First-principles data

Ta4RuAu (space group P4/mmm) / LDA / calculated electronic band gap: 0.00 eV
AuIn5S4Se4 (space group P-42m) / SevenNet-0 (machine-learned potential) / mean atomic volume: 27.9 Å³/atom
LaSn2BiO6 (space group R-3), +1% [11-20] uniaxial strain / PBEsol / E(ε) − E(0): 0.237 meV per atom / uniaxial stress (tension positive): 0.577 GPa
HgIn4P4Te (space group R3m) / LDA / ΔHf: -0.18 eV/atom
GaVO4 (space group I4_1/amd) / HSE06 / calculated smallest direct gap: 4.908 eV / median of the energy distribution of optical transitions: 8.249 eV
Sr2LaNbO6 (space group C2/m) / rVV10 / calculated electronic band gap: 3.23 eV
Cr3Ni (space group Pm-3n), ε_biax = -1% in the (001) plane / MEAM (force field) / E(ε) − E(0): 3.932 meV per atom / avg. in-plane stress (+ = tension): -5.343 GPa
La2GaAl2Sb (space group P-6m2) / TM / DOS within ~0.2 eV of EF: 0.233 states/eV per atom
Y5NiSe4 (space group I4/m), ε_biax = +2.4% in the (001) plane / HSE06 / calculated electronic band gap: 0.00 eV
Mg3Cu2Cd2P4 (space group P-3m1) / r²SCAN / mean atomic volume: 17.6 Å³/atom
L12 TiCo3 (space group Pm-3m), -1.5% biaxial strain in the (110) plane / r²SCAN (remark: doubtful) / mean atomic volume: 11.3 Å³/atom [observed: unstrained TiCo3 (Pm-3m): volume = 11.38 Å³/atom (diffraction)]
α-B2O3 (space group P3_121), starting from the P3121 structure / PBEsol (remark: without LO-TO splitting) / highest-frequency Γ mode without LO–TO splitting: 1452 cm⁻¹
C6H18SSi2 (space group C2/c) / r2SCAN+D3(BJ) / me*: 0.54 m_0
lacunar spinel Nb4GaS8, under an applied pressure of 2 GPa / r²SCAN / DOS within ~0.4 eV of EF: 0.486 states/eV per atom
Co5Ir (space group P4/mmm) / PBEsol / ΔHf: 0.07 eV/atom
MgNbRuAl (space group F-43m) / vdW-DF (remark: doubtful) / directionally averaged hole effective mass (harmonic mean): 0.635 m_0
MgZnGaAl2 (space group I4mm) / PET-OMAD-S (machine-learned potential) / single-crystal elastic constant C44: 22.48 GPa / polycrystalline Poisson's ratio ν (Hill average): 0.330 / longitudinal wave speed cL in a polycrystal: 4.934 km s⁻¹ / vt (polycrystal): 2.484 km s⁻¹ / θD from elastic constants: 316.5 K
CaSbO3 (space group C2/m) / PBEsol / me*: 0.45 m_0
ordered In0.1Ga0.1Al0.8As0.4P0.6 (space group Pm) / WC (remark: doubtful) / me*: 0.34 m_0
As2S3 (space group P2_1/m) / PBEsol / average distance from the As site to its 6 nearest neighbors: 2.588 angstrom
YBi (space group Pm-3m) / HSE06 (remark: doubtful: it includes the strain energy of another functional's geometry) / ΔHf: -0.77 eV/atom [observed: YBi (NaCl type, Fm-3m): formation enthalpy = -44 kcal/mol]
SrRuO3 (space group P21/m) / HSE06 / calculated electronic band gap: 1.50 eV [observed: SrRuO3 (Pnma): band gap = 0 eV (a metal, no gap)]
Sc2InO (space group R-3m) / PBEsol / mean atomic volume: 16.4 Å³/atom
ZrTaMo4 (space group Cmmm) / PET-OMat-S (machine-learned potential) / ΔHf: -0.09 eV/atom
C7H8Te (space group P2_1) / HSE06+BSE / binding energy of the lowest Q = 0 exciton: 1.307 eV
Eu2Pd2Al (space group Fdd2) / PBEsol / mean atomic volume: 21.9 Å³/atom
B3 BeTe, -2.4% [110] uniaxial strain / GAM / calculated smallest direct gap: 3.107 eV [observed: unstrained BeTe (zinc blende, F-43m): smallest direct gap = 4.1 eV (300 K, optical reflection)]
BeCd3Se2Te2 (space group Pmm2) / PBEsol / me*: 0.09 m_0
Cd2BiSbO6 (space group R-3), lattice parameters set to Zn2BiSbO6 values / r²SCAN / calculated smallest direct gap: 2.743 eV
Pt5Ni4Au (space group P4/mmm) / BEEF-vdW / magnetic moment: 0.42 μB per atom
ordered Ga0.5Al0.5Te (space group I4/mcm) / r²SCAN / mean atomic volume: 29.0 Å³/atom
post-aragonite SrCO3 / r²SCAN (remark: doubtful) / directionally averaged hole effective mass (harmonic mean): 1.705 m_0